Simulation summary

We ran r²SCAN+rVV10 on ThMo$_{6}$Se$_{8}$ in R$\bar{3}$ and found that its magnetic moment is 0.0 μB/atom.
When Ga$_{4}$(O$_{2}$)F$_{10}$ in C2/m is calculated with BSE on r²SCAN, the linear dichroism of the O K edge is 15.03 Mb and the depth of the O K edge's first peak under the conduction band by the Bethe-Salpeter equation is 5.0 eV.
We ran r²SCAN's bands fitted to HSE06's (with spin-orbit coupling) on Pb$_{7}$Bi$_{4}$Te$_{13}$ in P$\bar{1}$ (temperature: 600, bands: hse06, carriers: electrons, doping: 19) and found that its band gap of the bands used, in HSE06 with spin-orbit coupling is 0.28 eV.
When YZr$_{2}$Pt$_{2}$AuSb$_{4}$ in Cc is calculated with r²SCAN with independent particles and HSE06's gap, where absorption reaches 1 per μm (remark: by direct transitions alone, 0.27 eV above the indirect gap), the photon energy at which absorption reaches 1 per μm is 1.13 eV.
We ran DFT-HSE06 on Au$_{3}$AsS$_{3}$ in R3c and found that its calculated band gap is 2.2 eV.
When AgHg$_{2}$AlTe$_{4}$ in I$\bar{4}$2m is calculated with DFT-HSE06, the magnetic moment is 0.0 μB/atom.
When CdS in P6$_{3}$/mmc is calculated with DFT-HSE06, the calculated least direct gap is 2.35 eV. As measured, CdS (P63mc) has a band gap of 2.58 eV (at 1.3 K).
When Al$_{4}$Ge$_{3}$O$_{12}$ in C2/m is calculated with DFT-r2SCAN, the volume is 10 Å³/atom.
When Ca$_{3}$MgPd$_{2}$Ag in Cmcm is calculated with DFT-r2SCAN, the volume is 24 Å³/atom.
We ran r²SCANh on Cs$_{2}$Ge$_{4}$O$_{9}$ in P6$_{3}$/m and found that its electronic permittivity is 3.10, its lowest optical vibration at Γ is 67 cm⁻¹ and its highest vibration at Γ, with the longitudinal shift is 972 cm⁻¹.
We ran DFT-r2SCAN on LiSr4CeCd4As7 in P63/mmc and found that its density is 5.50 g/cm³, its energy above competing phases is 19 meV/atom and its cohesive energy is 3.22 eV/atom.
When Ca$_{3}$La$_{4}$Si$_{4}$S$_{5}$ in R$\bar{3}$m is calculated with DFT-r2SCAN, the magnetic moment is 0.0 μB/atom.